DFT results

Calculations on Sc3Sb2Se in Immm (-1.2% uniaxial strain along [100]) with WC yield a computed band gap of 0.00 eV.
With DFT-r2SCAN, we obtain for Au3Pt in Pmm2, No. 25 a phonon-limited resistivity at 300 K of 4.8 μΩ cm.
With PET-OMat-S (machine-learned potential), we obtain for La3In2 in Immm a shear modulus (Hill average) of 17.10 GPa, a Young's modulus (Hill average) of 44.57 GPa, a Poisson's ratio (Hill average) of 0.303, a longitudinal speed of sound in a polycrystal of 3.032 km/s, a transverse speed of sound in a polycrystal of 1.612 km/s and an elastic Debye temperature of 167.8 K.
Calculations on AgKSe in Cmcm, No. 63 with HSE12s yield a computed smallest direct gap of 2.990 eV.
With DFT-r2SCAN, we obtain for alpha-O2Te in P4_12_12, No. 92 (-3% biaxial strain in the (110) plane) a lowest optical phonon at the zone centre (negative if imaginary) of 61.53 cm⁻¹, a mean electronic relative permittivity of 5.316 and a long-wavelength refractive index (mean over directions) of 2.306. When unstrained O2Te (alpha, tetragonal paratellurite, P41212) is measured, the electronic permittivity is 5.38 (single crystal, along c, 300 K, FT-IR reflectance). When unstrained O2Te (paratellurite, P41212) is measured, the refractive index is 2.41 (single crystal).
With vdW-DF3-opt2, we obtain for ordered In0.2Ga0.8N in R3m, No. 160 (remark: doubtful: it includes the strain energy of another functional's geometry) a formation energy of -0.42 eV/atom.
With PBEsol on HSE06 bands + spin-orbit coupling, we obtain for ordered Sc0.5Ga0.5N in P3m1, No. 156 (-1.5% uniaxial strain along [1-100]) an electron mobility at 300 K (mean over directions) of 836.7 cm²/(V s), an electron mobility at 300 K (along the stress) of 1009 cm²/(V s), an electron mobility at 300 K (across the stress, on average) of 750.3 cm²/(V s), a hole mobility at 300 K (mean over directions) of 13.56 cm²/(V s), a hole mobility at 300 K (along the stress) of 25.68 cm²/(V s) and a hole mobility at 300 K (across the stress, on average) of 7.505 cm²/(V s).
With PET-OMAD-S (machine-learned potential), we obtain for InZr2 in P6_3/mmc, No. 194 an elastic constant C44 of 40.10 GPa, a Poisson's ratio (Hill average) of 0.305, a longitudinal speed of sound in a polycrystal of 4.599 km/s, a transverse speed of sound in a polycrystal of 2.436 km/s and an elastic Debye temperature of 291.1 K.
Calculations on AlAsGaN in P-4m2, No. 115 with DFT-PBEsol yield a formation energy of -0.36 eV/atom.
With LAK, we obtain for ordered Hf0.5Zr0.5Ge in Pm, No. 6 a density of states within about 0.4 eV of the Fermi level of 0.338 states/eV per atom.
With DFT-PBEsol, we obtain for Ta3MoZn2C2 in P3m1 a phonon-limited resistivity at 300 K of 39.2 μΩ cm.
Calculations on AgAs2LaZn in P3m1, No. 156 with DFT-HSE06 yield a computed smallest direct gap of 0.809 eV.
Calculations on AgCdKSSe in P-1, No. 2 with r²SCAN+D4 yield a hole mass (harmonic mean over directions) of 0.953 m_e.
With r²SCAN+D3(BJ), we obtain for 3R-S2W in R3m, No. 160 (+3.6% shear strain between [11-20] and [1-100]) a lowest optical phonon at the zone centre (negative if imaginary) of 296.4 cm⁻¹.
Calculations on Al3Bi2GaN2 in Cmm2, No. 35 with HISS yield a density of states within about 0.2 eV of the Fermi level of 0.175 states/eV per atom.
With DFT-r2SCAN, we obtain for Ba3Sn2O7 in Cmmm a formation energy of -2.47 eV/atom.
Calculations on BaCu3Rh2 in P6/mmm, No. 191 (on the lattice of BaRh2Zn3) with DFT-HSE06 yield a density of states within about 0.2 eV of the Fermi level of 0.599 states/eV per atom.
With DFT-PBEsol, we obtain for CuFe2Pd4Pt in Cmmm, No. 65 (at 4 GPa) a lowest optical phonon at the zone centre (negative if imaginary) of 58.70 cm⁻¹.
With DFT-HSE06, we obtain for C2NbTaW in P2/m, No. 10 a formation energy of -0.50 eV/atom.
With DFT-PBEsol, we obtain for YScO2H2 in P-4m2 a volume of 10.8 Å³/atom.
Calculations on cubic perovskite BaMoO3 in Pm-3m (+2.4% biaxial strain in the (001) plane) with TPSS yield a volume of 13.7 Å³/atom.
Calculations on BaAl2O4 in P6322 (-0.75% uniaxial strain along [1-100]) with DFT-PBEsol yield a volume of 14.7 Å³/atom. Measurements on unstrained BaAl2O4 (P6322) find a volume of 14.82 Å³/atom (diffraction).
With DFT-PBEsol, we obtain for GaGe2Y in P4/mmm, No. 123 (remark: without LO-TO splitting) a highest zone-center phonon frequency of 210 cm-1.
Calculations on Al6As5N in P31m, No. 157 with DFT-PBEsol yield a formation energy of -0.52 eV/atom.
With MACE-MPA-0 (machine-learned potential), we obtain for CY3Zn in Pm-3m, No. 221 a volume of 23.2 Å³/atom.
With HLE16, we obtain for Be4CdZn3Te8 in P3m1 a hole mass (harmonic mean over directions) of 0.586 m_e.
With MACE-MPA-0 (machine-learned potential), we obtain for CaF6VZn in P312, No. 149 a lowest optical phonon at the zone centre (negative if imaginary) of 117.3 cm⁻¹.
With r²SCAN+SOC, we obtain for Al2Ir2NiZnZr3 in Amm2, No. 38 (on the lattice of Ti3Ir2NiZnAl2) a density of states within about 0.2 eV of the Fermi level of 0.444 states/eV per atom.
With rVV10, we obtain for Ge2TeSe3 in P-3m1 a volume of 24.4 Å³/atom.
With PET-OMat-S (machine-learned potential), we obtain for Co4PtSc5 in P4/mmm, No. 123 a lowest optical phonon at the zone centre (negative if imaginary) of 53.25 cm⁻¹.
With AM05, we obtain for Al3Rh2Ti in P4/mmm, No. 123 (+1.5% biaxial strain in the (001) plane, other dimensions held) a density of states within about 0.2 eV of the Fermi level of 0.421 states/eV per atom, an energy relative to the unstrained cell of 7.141 meV/atom and a mean in-plane stress, positive in tension of 5.428 GPa.
Calculations on N6NbTa5 in Imm2, No. 44 with DFT-r2SCAN yield a volume of 11.4 Å³/atom.